- B1 CNb, +2.4% [110] uniaxial strain, lateral dimensions fixed: PET-OMAD-S (machine-learned potential) (remark: without LO-TO splitting) top optical phonon 522 cm-1; vs lab value: unstrained CNb (Fm-3m): zone-centre TO phonon 17 THz (zone-centre optical mode, TO and LO not distinguished)
- B3 BeS, +3% [111] uniaxial strain, lateral dimensions fixed: GGA-PBE (remark: without LO-TO splitting) top optical phonon 545 cm-1
- half-Heusler NiSbTi: PET-OMAD-S (machine-learned potential) (remark: without LO-TO splitting) top optical phonon 232 cm-1
- ordered Mg$_{0.5}$Zn$_{0.5}$Se in R$\bar{3}$m: GGA-PBE (remark: without LO-TO splitting) top optical phonon 261 cm-1
- O$_{4}$SiTi in F$\bar{4}$3m: LAK (remark: without LO-TO splitting) top optical phonon 1099 cm-1
- N$_{2}$SiZn in P3m1, at a pressure of 1.5 GPa: GGA-PBEsol (remark: without LO-TO splitting) top optical phonon 1007 cm-1
- Sb$_{2}$Sn$_{3}$ in P$\bar{3}$m1: GGA-PBEsol (remark: without LO-TO splitting) top optical phonon 123 cm-1
- HfN$_{4}$NbTi$_{2}$ in P$\bar{6}$m2: GGA-PBEsol (remark: without LO-TO splitting) top optical phonon 689 cm-1
- α-GeTe in R3m, -1% biaxial strain in the (0001) plane: PET-OMAD-S (machine-learned potential) (remark: without LO-TO splitting) top optical phonon 112 cm-1; vs lab value: unstrained GeTe (rhombohedral, R3m): highest zone-centre phonon 122 cm⁻¹ (A1 mode, Raman)
- clausthalite (PbSe), -0.8% (001) biaxial strain: PET-MAD-S 1.6 (machine-learned potential) (remark: without LO-TO splitting) top optical phonon 57 cm-1; vs lab value: unstrained PbSe (NaCl type, Fm-3m): zone-centre TO phonon 44 cm⁻¹ (77 K)
- B2 CuPd in Pm$\bar{3}$m, under uniaxial strain of +1% in the [110] direction: MACE-MPA-0 (machine-learned potential) (remark: without LO-TO splitting) top optical phonon 199 cm-1
- F$_{6}$Rb$_{2}$Si in Fm$\bar{3}$m: GGA-PBEsol (remark: without LO-TO splitting) top optical phonon 718 cm-1; vs lab value: highest zone-centre phonon 732 cm⁻¹ (powder, infrared absorption in Nujol mull)